Compound, Space group, System, observed, Functional, V/N [Å3/atom]
trigonal titanium dioxide (TiO2), "P3221, trigonal", +2.4% equibiaxial strain in (11-20), unstrained TiO2 (P42/mnm): volume 10.41 Å³/atom (diffraction), PET-OMAD-S (machine-learned potential), 20
tetragonal MgHg4S5, "I-4m2, tetragonal", -, -, PBE, 26
monoclinic Al5InGa2P2As6, "Pm, monoclinic", -, -, PBEsol, 23
orthorhombic AgCu5Pb2, "Amm2, orthorhombic", -, -, PBEsol, 16
Li5VNi4O10, R-3m, -, -, PBE+U, 9
trigonal SnPb2SeTe2, "P-3m1, trigonal", uniaxially strained by -1.2% along [11-20], -, r²SCAN, 32
ZnO, P42/mnm, at 3 GPa, "ZnO (P63mc) at ambient pressure: volume 11.90 Å³/atom (293 K, diffraction)", PBEsol, 12
trigonal Ag5Pb2O6, "P-31m, trigonal", uniaxially strained by -1.2% along [0001], unstrained Ag5Pb2O6 (P-31m): volume 15.03 Å³/atom (diffraction), vdW-DF-C09, 15
trigonal Mg2Zn2S3Se, "P3m1, trigonal", -0.8% equibiaxial strain in (0001), -, SevenNet-l3i5+D3(BJ) (machine-learned potential), 22
triclinic InAl2Sb3, "P1, triclinic", uniaxially strained by +3% along [001], -, r²SCAN, 32
CoNi3Si8, Pmmm, -2% biaxial strain in the (001) plane, -, r²SCAN, 12
MgGeO3, P4mm, at 1.5 GPa, "MgGeO3 (C2/c) at ambient pressure: volume 10.88 Å³/atom (293 K, diffraction)", PBE+D3(BJ), 11